DFT results

With PBEsol, we obtain for the (110) surface of β-Y2Si2O7 [C2/m] (16.3 Å film) an ionization energy of 6.35 eV. When InGaO3 (P63/mmc) is measured, the volume is 11.42 Å³/atom (diffraction). With SevenNet-l3i5 (machine-learned potential), we obtain for InGaO3 [R-3] a volume of 11.6 Å³ per atom.